Hf2MoSi2 (P4/mbm) by DFT-r2SCAN -> net magnetization 0.00 μB/atom
Fe$_{2}$Ni$_{7}$ (P$\bar{3}$1m) by DFT-r2SCAN -> r2SCAN saturation magnetization μ_0M_s 1.28 T, self-consistent r2SCAN anisotropy field 1.16 T, upper bound on (BH)_max from self-consistent r2SCAN 324 kJ/m³, magnetic hardness parameter κ (self-consistent r2SCAN) 0.68
Li$_{2}$Mn(CO$_{3}$)(PO$_{4}$) (P$\bar{1}$) by r2SCAN+U -> calculated density 2.85 g/cc, energy relative to competing phases 16 meV atom⁻¹
vulcanite CuTe (Pmmn) by r2SCAN+rVV10 -> atomic volume 22.7 Å3/atom [measured: volume 22.45 Å³/atom (diffraction)]
RbScTe$_{2}$ (R$\bar{3}$m) by DFT-r2SCAN -> net magnetization 0.00 μB/atom
Cd4Se3S (Pmn21) by DFT-r2SCAN -> net magnetization 0.00 μB/atom
SrCaH$_{4}$ (Pnma) by the RPA on a reaction (on r2SCAN's orbitals) -> ΔE$_{RPA}$ for H$_{2}$ evolution 1.90 eV per molecule
HfSbTe (P4/nmm) by DFT-r2SCAN -> E$_{f}$ -0.52 eV/atom
MgGa2S4 (I-4) by AFQMC on cohesion (with the RPA's size correction) -> E$_{coh}$ (AFQMC) 3.909 eV/atom, proportion of the cohesion energy arising from correlation effects 36 %
BaCoN (Pnma) by DFT-r2SCAN -> shear modulus 23 GPa, modulus of elasticity in tension 60 GPa
Ca$_{3}$(PO$_{4}$)$_{2}$ (R$\bar{3}$m) by DFT-HSE06 -> calculated E$_{g}$ (direct) 7.48 eV
NaGdO2 (I41/amd) by DFT-r2SCAN -> calculated energy band gap 4.47 eV
Ag$_{4}$Hg$_{3}$Sn$_{2}$Se$_{9}$ (P1) by DD-r2SCANH with spin-orbit coupling -> calculated energy band gap 1.01 eV
SrGeTeO$_{6}$ (P312) by DFT-r2SCAN -> Debye velocity v$_{D}$ 3.56 km/s, maximum sound velocity over all directions 7.12 km/s, lowest elastic wave velocity along any direction 2.59 km/s, Z$_{ac}$ (polycrystalline) 31.3 MRayl, Cahill's glass limit of the phonon thermal conductivity at 300 K 1.06 W/(m·K)
X2-Lu2SiO5 (C2/c) by DFT-r2SCAN -> bulk modulus B 110 GPa [measured: bulk modulus 135 GPa]
TaCoB$_{2}$ (Pnma) by DFT-r2SCAN -> E$_{f}$ -0.61 eV/atom